Experimentally, Bi2O2Se (I4/mmm) has a formation enthalpy of -437.7 kJ/mol, or -0.9072 eV/atom (298 K, temperature dependence of measured decomposition pressure).
Task: estimate the DFT-HSE06 result for Bi2O2Se (I4/mmm) (remark: doubtful: it includes the strain energy of another functional's geometry).
Answer: energy of formation -0.94 eV per atom

Task: estimate the SCAN result for tetragonal LaSb2O4I (P4/mmm).
Answer: energy of formation -2.08 eV per atom